Simulation summary

- Cd2Sn2P3Sb in C2, (010) biaxial strain, ε = +4.5%: DFT-PBEsol average volume per atom 28 Å³ per atom
- Zn4SSe3 in P3m1: DFT-r2SCAN average volume per atom 22 Å³ per atom
- cubic Cs2AgTlCl6: r2SCAN+SOC average volume per atom 30 Å³ per atom
- GaAl6As7 in R3m: DFT-r2SCAN average volume per atom 23 Å³ per atom
- Pb4CdSe5 in I4/m: BLYP average volume per atom 31 Å³ per atom
- Hg3ZnTe4 in Amm2, under 4 GPa: DFT-HSE06 average volume per atom 31 Å³ per atom
- MgLa2TiO6 in C2/m: MACE-MPA-0+D3(BJ) (machine-learned potential) average volume per atom 12 Å³ per atom [observed: MgLa2TiO6 (P21/c): volume = 12.10 Å³/atom (diffraction)]
- Nb2VIr in Ama2: r2SCAN+SOC average volume per atom 16 Å³ per atom
- InGaAl2O6 in R-3: DFT-r2SCAN average volume per atom 10 Å³ per atom
- Mo2S2SeTe in Cm, (100) biaxial strain, ε = -1%: HSE06+D3(BJ) average volume per atom 18 Å³ per atom
- HgBe3S3Se in R3m, uniaxial [11-20] strain of -2%: vdW-DF2 average volume per atom 19 Å³ per atom
- D022 TaNi3 in I4/mmm, -1.2% biaxial strain in the (100) plane: DFT-r2SCAN average volume per atom 12 Å³ per atom [observed: unstrained TaNi3 (I4/mmm): volume = 12.26 Å³/atom (diffraction)]
- SnS2 in R-3m, -0.8% biaxial strain in the (0001) plane: PET-MAD-S 1.6+D3(BJ) (machine-learned potential) average volume per atom 23 Å³ per atom
- TiTaAuC in R3m: r2SCAN+rVV10 average volume per atom 14 Å³ per atom
- Ag2GaAlO4 in P-3m1: DFT-PBEsol average volume per atom 11 Å³ per atom
- Al2In3P4Sb in R3m: DFT-r2SCAN average volume per atom 25 Å³ per atom
- Pb3S2Se in C2/c, -1.6% biaxial strain in the (001) plane: PET-OMat-S (machine-learned potential) average volume per atom 28 Å³ per atom
- MgCd3Te4 in P-43m: DFT-r2SCAN average volume per atom 35 Å³ per atom
- Zr2CoNi in P21/m: DFT (LDA) average volume per atom 15 Å³ per atom
- HfNiCuIn in F-43m, -2% biaxial strain in the (001) plane: DFT-r2SCAN average volume per atom 15 Å³ per atom
- ZnIn2O4 in Cmcm: MACE-MPA-0 (machine-learned potential) average volume per atom 12 Å³ per atom
- ScRuGa in Cmcm: DFT-r2SCAN average volume per atom 17 Å³ per atom
- Ti2AgZnGa2 in P-6m2, under 12 GPa: DFT-r2SCAN average volume per atom 15 Å³ per atom
- GaAsO4 in F-43m: DFT-PBEsol average volume per atom 21 Å³ per atom [observed: GaAsO4 (P3121): volume = 13.63 Å³/atom (293 K, diffraction)]